Simulation summary

According to vdW-DF-cx, K2AlH5 (P4/mmm) has a calculated band gap of 2.28 eV.

At the r2SCAN+D3(BJ)-ATM level, C5H8Cl8V2O5 (P21/c) (on the lattice of C5H8Cl8Nb2O5) shows a calculated band gap of 1.27 eV.

At the TM level, CeInOSe2 (P4/nmm) shows a calculated band gap of 0.00 eV.

At the HSE level, ZrNbCAs (P6_3mc) shows a calculated band gap of 0.00 eV.

At the HISS level, MnPtCu2 (P4/mmm) (at 10 GPa) shows a calculated band gap of 0.00 eV.

At the HSE12s level, Fe4O5 (Cmcm) (remark: not the ground state) shows a calculated band gap of 0.00 eV.

According to AM05, Pb2NbSnO6 (P4/mmm) has a calculated band gap of 0.00 eV.

According to r²SCAN, Nb2Si3C5 (I-4m2) ((001)-plane biaxial strain: -2.4%) has a calculated band gap of 0.00 eV.

According to GW (G₀W₀@HSE06), CH4N2O (Pnma) has a calculated band gap of 8.37 eV.

Measurements on GaSe (P63mc) find a band gap of 3.5 eV (film, 1 layer, 77 K, scanning tunnelling spectroscopy). According to rev-vdW-DF2, delta-GaSe (P63mc) (+3.6% shear strain between [11-20] and [0001]) has a calculated band gap of 0.67 eV.

According to HSE, AgBC4PN3 (R3m) has a calculated band gap of 5.07 eV.

According to HSE, LiLa2FeO6 (R-3) ((11-20)-plane biaxial strain: -2%) (remark: not the ground state) has a calculated band gap of 2.50 eV.